First-principles data

According to HSE12, a neutral Zr vacancy in Sc3ZrSn2 (P-4m2) (24-atom cell) (remark: doubtful: the average over energy may be far from the value at the Fermi level itself, and can even change the other way) has a density of states within about 0.4 eV of the Fermi level of 0.456 states/eV per atom.
According to PBEsol, the (100) perovskite CrInO3 surface (5.4 Å thin film) (remark: not the ground state) has a net magnetic moment of 0.6 μB per atom.
At the vdW-DF3-opt1 level, Zr2HfN (Cmc21) shows a density of states within about 0.2 eV of the Fermi level of 0.678 states/eV per atom.
At the SevenNet-l3i5 (machine-learned potential) level, ScLa5As2S (Cm) (remark: doubtful: it relaxed to a cell whose proportions differ from the given one's by over 8%) shows a volume of 29 Å³ per atom.
According to r²SCAN+SOC, the (11-20) IrLaAs2 surface (R-3m) (6.1 Å thin film) (remark: doubtful: it includes the strain energy of another functional's geometry) has a surface energy of 1.2 J/m².
According to r2SCAN, a tungsten substitutional on molybdenum (site 2 of 3) in Mo6VNb (P4/mmm) (on 1 of 24 sublattice sites) has a substitution energy of -0.1 eV.
At the HISS level, a (010)-cut slab of InPt5 (around 8 Å thick, {110} surface in the parent cubic setting) shows a work function of 5.3 eV.
At the r2SCAN level, the (100) CrTa5 surface (C2/m) (9.7 Å thin film) shows a surface energy of 2.6 J/m².
At the PBEsol level, CuGeO3 (P21/c) (remark: doubtful: two programs disagree under PBEsol) shows a net magnetic moment of 0.2 μB per atom.
At the LDA level, CdAg2SiS4 (I-42m) shows a calculated band gap of 0.7 eV. Experiment gives CdAg2SiS4 (Pmn21) a band gap of 2.56 eV (powder, diffuse reflectance).
According to HSE06, the (11-20) Ni3Pd4Co surface (P3m1) (3.9 Å thin film) has a work function of 4.3 eV.
According to PBEsol, UPd2Ge2 (I4/mmm) (remark: not the ground state) has a net magnetic moment of 0.4 μB per atom.
According to r2SCAN, Nb2TiAs (I-4) has a formation energy of -0.6 eV per atom.
According to r2SCAN, the (110) Ni5As2 surface (Ibam) (10.3 Å thin film) has a surface energy of 1.2 J/m².
According to PBEsol, the (010) Al8Ir2Ge surface (C2/m) (7.1 Å thin film) has a surface energy of 1.4 J/m².
According to HSEsol, a phosphorus substitutional on nitrogen (next to 1 In, 2 Sc and 3 Y) in In2Sc3Y3N8 (P2/m) (on 1 of 16 sublattice sites) has a calculated widest gap near the Fermi level of 1.170 eV and a calculated gap between filled and empty levels of 1.170 eV.
At the AM05 level, a tellurium substitutional on phosphorus in a sheet of RhPCl2 (on 1 of 9 sublattice sites) (remark: doubtful: it includes the strain energy of another functional's geometry) shows a substitution energy of 1.8 eV.
According to MS-PBEl, a hafnium substitutional on scandium in ZrSc2N2 (R-3m) (on 1 of 14 sublattice sites) has a density of states within about 0.4 eV of the Fermi level of 0.512 states/eV per atom.
At the r2SCAN level, neutral antisite tin on the sulfur sublattice (site 3 of 3) in SnPb4S3Se2 (Imm2) (30 atoms/cell) shows a mean outward shift of the defect site's first shell of neighbours of 0.057 Å and a largest shift of a host atom of 0.158 Å.
At the PBEsol level, the (010) Al3PAs2 surface (Imm2) (17.9 Å thin film) shows a calculated band gap of 0.9 eV.
At the r²SCAN+D3(BJ)-ATM level, an indium substitutional on silicon (next to 9 Si, 4 Ti and 1 W) in WTi3Si8 (C222) (on 1 of 16 sublattice sites) shows a substitution energy of 1.7 eV.
According to v2-sregTM, the (100) AlAuTi surface (I4mm) (8.8 Å thin film) has a work function of 3.9 eV.
According to GAM, a manganese substitutional on cadmium (next to 1 Se and 3 Te) in Hg2Cd2SeTe3 (Pm) (on 1 of 8 sublattice sites) (remark: doubtful: the moment doesn't fit the electron count, so bands are partly filled on this k-mesh) has a net spin moment of the cell of 4.888 μB and a largest spin moment on one atom of 4.367 μB.
According to r²SCAN+SOC, the (010) Al3CuY2 surface (Cm) (8.9 Å thin film) has a work function of 3.9 eV.
At the MS1 level, the (010) AuAg3S2 surface (Ibam) (19.0 Å thin film) shows an ionization potential of 4.7 eV.
According to mBEEF, Mg2BaTe2S (Imm2) (remark: doubtful: it includes the strain energy of another functional's geometry) has an energy of mixing from BaMg2S3 and BaMg2Te3 in the Immm structure of 44.34 meV/atom.
At the r²SCAN+rVV10 level, the (10-10) In3NiPt2La3 surface (P-62m) (13.1 Å thin film) shows a surface energy of 1.4 J/m².
At the MS2 level, Fe6WMoSi4 (I4/mmm) shows a density of states within about 0.4 eV of the Fermi level of 0.438 states/eV per atom.
At the MACE-MPA-0 (machine-learned potential) level, CuPdNi3 (Cmcm) shows a volume of 12 Å³ per atom.
According to rVV10+U, neutral antisite palladium on the scandium sublattice in CuPdSc2 (Fm-3m) (32 atoms/cell) has a density of states within about 0.4 eV of the Fermi level of 0.773 states/eV per atom.
At the optPBE-vdW level, a (100)-cut slab of Mo4Zr (~7 Å slab cut parallel to {210} of the cubic parent structure, with Cr occupying the outermost Mo sites) shows a work function of 4.6 eV.
According to PBEsol, the (010) surface of La3Co2Ge4 (C2/m) (6.2 Å film) has a density of states within about 0.2 eV of the Fermi level of 0.838 states/eV per atom.